Simulation summary

When NbSnS2Se2 [P3m1] (+1.6% biaxial strain in the (0001) plane) is calculated with LDA, the density of states N(E) averaged over approximately E_F ± 0.2 eV is 0.460 states/eV per atom.
When TiWO4 [Pnc2] (uniaxial strain ε = -2.4% along [100]) is calculated with PBEsol, the longest O bond length in the first coordination shell is 2.071 Å and the mean strain normal to the load axis is 0.737 %.
When VW4Si10 [I4/mmm] (+2% biaxial strain in the (100) plane) is calculated with PBEsol, the calculated bandgap energy is 0.00 eV.
When cubic potassium hexachlorostannate (biaxial ε_∥ = +1.5%, (001) plane) is calculated with PBE, the strain energy E_s is 0.461 meV per atom and the mean in-plane stress σ_∥ (positive = tensile) is 0.234 GPa.
When ordered Hf0.5Ti0.5O2 [I-4m2] (biaxial ε_∥ = -2.4%, (001) plane) is calculated with PBEsol, the volume is 12.4 Å^3/atom.
When GaIn4NAs4 [I4mm] is calculated with LDA, the volume is 19.8 Å^3/atom.
We ran PBE+D3(BJ) on Ga4In4P5As3 [Cm] (uniaxial strain ε = +0.8% along [010]) and found that its volume is 24.3 Å^3/atom.
When Ga2YN3 [P-3m1] is calculated with PBE, the volume is 11.4 Å^3/atom.
We ran PBE on PbSiC2 [P3m1] and found that its crystallographic density D_x is 7.472 g cm⁻³, its average nearest-neighbor distance is 2.015 Å, its a is 3.417 Å, its length of lattice vector c is 11.40 Å and its average Pb-site bond length (4 nearest neighbors) is 2.219 Å.
We ran PET-OMAD-S+D3(BJ) (machine-learned potential) on chalcopyrite copper gallium diselenide [I-42d] (uniaxial strain ε = -0.5% along [001]) and found that its volume is 20.8 Å^3/atom. When unstrained CuGaSe2 (I-42d) is measured, the volume is 21.76 Å³/atom (293 K, diffraction).
When ZnMgSiO4 [I212121] is calculated with PBEsol, the a is 6.514 Å, the b-axis length is 6.830 Å, the length of lattice vector c is 7.132 Å, the crystallographic density D_x is 3.804 g cm⁻³, the average nearest-neighbor distance is 1.739 Å and the shortest Mg nearest-neighbour distance is 1.970 Å.
When TlCu2Se2 [I4/mmm] is calculated with TPSS, the density of states N(E) averaged over approximately E_F ± 0.2 eV is 0.470 states/eV per atom.
We ran PET-OMAD-S+D3(BJ) (machine-learned potential) on chalcopyrite AgAlSe2 [I-42d] (-4.5% biaxial strain in the (100) plane) (remark: without LO-TO splitting) and found that its highest-frequency Γ mode without LO–TO splitting is 382 cm^-1.
We ran PBEsol on Hf4CN3 [Cmmm] (-1.5% uniaxial strain along [010]) and found that its density of states N(E) averaged over approximately E_F ± 0.2 eV is 0.238 states/eV per atom, its strain energy E_s is 5.124 meV per atom and its σ_uniaxial (tensile > 0) is -9.751 GPa.
We ran PBE on Ge2ZrTiO6 [R3m] and found that its volume is 13.7 Å^3/atom.
We ran PBE on PtMoSi [F-43m] (remark: without LO-TO splitting) and found that its highest-frequency Γ mode without LO–TO splitting is 246 cm^-1.
We ran PBEsol on Ga3In3N4As2 [P3m1] and found that its volume is 16.9 Å^3/atom.
We ran rVV10 on GeSb2S4 [R3m] (remark: doubtful: the gap is so narrow that the bands may be inverted) and found that its CBM effective mass is 2.85 m0.
We ran PBEsol+D3(BJ) on H2SeO3 [P1] (at 2 GPa) and found that its volume is 9.2 Å^3/atom.
When AlFeBi2O6 [P4/mmm] is calculated with PET-OMat-S (machine-learned potential) (remark: without LO-TO splitting), the highest-frequency Γ mode without LO–TO splitting is 716 cm^-1.
We ran TPSS on MoSiC2 [P3m1] and found that its calculated bandgap energy is 0.00 eV.
When LiMoP2O8 [P21/c] (-1.5% uniaxial strain along [100]) is calculated with LDA, the maximum atom-resolved spin moment is 0.766 μ_B.
We ran HSE06@PBE on a sheet of WMoSe4 (+1.6% uniaxial strain along a shortest lattice vector) and found that its ionization potential is 5.35 eV.
When Al3Ga3Ni2Pt2 [Pm] is calculated with RPBE, the density of states N(E) averaged over approximately E_F ± 0.2 eV is 0.231 states/eV per atom.